{"formula": "C12H10Cl2HgN2O4", "sg": "P-1", "case": "at 1 GPa", "xc": "HSE06+D3", "calculated smallest direct gap [eV]": 3.336}
{"formula": "C9H7N5", "sg": "P-1", "case": "at 1.5 GPa", "xc": "mTASK", "calculated smallest direct gap [eV]": 4.546}
{"formula": "C3H5N9", "sg": "P-1, no. 2", "case": "at 1.5 GPa", "xc": "r2SCAN+D3(BJ)", "calculated smallest direct gap [eV]": 3.503}
{"formula": "SrYAuS3", "sg": "Cmcm, no. 63", "xc": "HSE", "calculated smallest direct gap [eV]": 2.533}
{"formula": "Pb3Zn3Se5Te", "sg": "P3m1", "xc": "HSE", "calculated smallest direct gap [eV]": 1.422}
{"formula": "Na2SiSe3", "sg": "Cmc21, no. 36", "case": "-0.5% biaxial strain in the (001) plane", "xc": "GGA-PBEsol", "calculated smallest direct gap [eV]": 2.353}
{"formula": "HgWO4 (mercury tungstate)", "sg": "C2/c, no. 15", "xc": "GGA-PBEsol", "calculated smallest direct gap [eV]": 2.600}
{"formula": "Mg2PbZnTe4", "sg": "Cm, no. 8", "xc": "HSE", "calculated smallest direct gap [eV]": 2.208, "hole mass (harmonic mean over directions) [m_e]": 0.529}
{"formula": "Pb2HgZn2Se5", "sg": "R3m", "xc": "HSE", "calculated smallest direct gap [eV]": 1.052}
{"formula": "Sr2UMgO6", "sg": "Fm-3m, no. 225", "xc": "HSE", "calculated smallest direct gap [eV]": 4.186, "hole mass (harmonic mean over directions) [m_e]": 2.881}
{"formula": "SrWO4", "sg": "P2/c", "case": "+3% uniaxial strain along [001], other dimensions held", "xc": "HSE", "calculated smallest direct gap [eV]": 4.789}
{"formula": "Cd3Mg3S2Se4", "sg": "P3m1", "case": "-3% uniaxial strain along [11-20]", "xc": "r2SCAN+rVV10", "calculated smallest direct gap [eV]": 1.602}
{"formula": "La3Cu3Sb4", "sg": "I-43d, no. 220", "case": "-1.5% biaxial strain in the (110) plane", "xc": "HSE", "calculated smallest direct gap [eV]": 0.542, "median energy of the optical transitions [eV]": 2.635}
{"formula": "K4Pt2Te3Se", "sg": "Cm, no. 8", "case": "+1.6% biaxial strain in the (100) plane", "xc": "HSE", "calculated smallest direct gap [eV]": 1.831}
{"formula": "TlPbBr3", "sg": "R-3c", "xc": "HSE", "calculated smallest direct gap [eV]": 3.066, "energy relative to the Pnma structure [meV/atom]": 19.71}
{"formula": "ilmenite magnesium titanate", "case": "-4.5% uniaxial strain along [0001], other dimensions held", "xc": "r²SCAN", "calculated smallest direct gap [eV]": 4.109, "lab value": "unstrained MgTiO3 (geikielite, R-3): band gap = 3.7 eV"}
{"formula": "Ga2Al3BAs6", "sg": "Cm, no. 8", "case": "+2.4% biaxial strain in the (010) plane", "xc": "HSE", "calculated smallest direct gap [eV]": 1.185}
{"formula": "H8P2ClF", "sg": "F-43m, no. 216", "xc": "HSE", "calculated smallest direct gap [eV]": 6.300}
{"formula": "CaGa2Se2Te2", "sg": "Cccm, no. 66", "xc": "B3LYP", "calculated smallest direct gap [eV]": 2.244}
{"formula": "BeGa2Te4", "sg": "I-4, no. 82", "xc": "HLE17", "calculated smallest direct gap [eV]": 1.591}
{"formula": "Al5Sb3Se3", "sg": "Pmm2, no. 25", "case": "+2.4% uniaxial strain along [010]", "xc": "HSE", "calculated smallest direct gap [eV]": 1.461, "hole mass (harmonic mean over directions) [m_e]": 0.283, "energy relative to the unstrained cell [meV/atom]": 3.541, "uniaxial stress, positive in tension [GPa]": 1.675}
{"formula": "Na2SrBe2F8", "sg": "R-3m, no. 166", "case": "+1.2% shear strain between [11-20] and [1-100]", "xc": "HSE", "calculated smallest direct gap [eV]": 9.532, "energy relative to the unstrained cell [meV/atom]": -4.180, "shear stress [GPa]": 0.174}
{"formula": "MgSb2O6 (magnesium antimonate)", "sg": "P-31m, no. 162", "xc": "HSE", "calculated smallest direct gap [eV]": 4.336, "lab value": "MgSb2O6 (P42/mnm): optical gap = 4.3 eV (powder, optical)"}
{"formula": "C10H12N4O5Se", "sg": "P1, no. 1", "xc": "HSE06+D3", "calculated smallest direct gap [eV]": 4.196}
{"formula": "In3AlP3As", "sg": "Amm2, no. 38", "xc": "r²SCAN", "calculated smallest direct gap [eV]": 1.159}
{"formula": "Al6Sn5", "sg": "R-3c, no. 167", "xc": "HSE12", "calculated smallest direct gap [eV]": 0.706}
{"formula": "Ag2ZnSnS4 (silver zinc tin sulfide)", "sg": "I-42m, no. 121", "xc": "HSE", "calculated smallest direct gap [eV]": 1.381}
{"formula": "W2Mo2Se3Te5", "sg": "Cm, no. 8", "case": "at 8 GPa", "xc": "evGW0@r2SCAN", "calculated smallest direct gap [eV]": 1.250}
{"formula": "SrIn2O4", "sg": "I4/mmm", "xc": "DSH", "calculated smallest direct gap [eV]": 3.251, "lab value": "SrIn2O4 (orthorhombic, Pnma): band gap = 3.67 eV (powder, diffuse reflectance)"}
{"formula": "CdHg4S3Te2", "sg": "Imm2, no. 44", "xc": "HSE", "calculated smallest direct gap [eV]": 0.272}
{"formula": "NiAs-type magnesium telluride", "case": "-1% uniaxial strain along [1-100]", "xc": "GGA-PBEsol", "calculated smallest direct gap [eV]": 2.022, "lab value": "unstrained MgTe (F-43m): band gap = 3.5 eV (quoted in the Experimental column of Table 1)"}
{"formula": "Ga5Al3TeSe7", "sg": "P3m1, no. 156", "case": "at 3 GPa", "xc": "HSE06+D3", "calculated smallest direct gap [eV]": 1.560, "hole mass (harmonic mean over directions) [m_e]": 0.276}